[PBE+D3(BJ)] InGa3Se4 (indium gallium selenide) (space group P3m1), at the lattice parameters of InGa3S4: calculated band gap = 0.88 eV
[PBEsol] LaScO3 (lanthanum scandium oxide) (space group P3m1), under an applied pressure of 4 GPa: calculated band gap = 3.60 eV [experiment: LaScO3 (Pnma) at ambient pressure: band gap = 6.0 eV (onset of optical conductivity)]
[PBEsol] CrNiTe2 (space group P-3m1), +1.5% uniaxial strain along [11-20]: calculated band gap = 0.00 eV
[HSE06] PbTiBr6 (lead titanium bromide), two-dimensional crystal, uniaxially strained by +1.6% along a shortest lattice vector: calculated band gap = 2.38 eV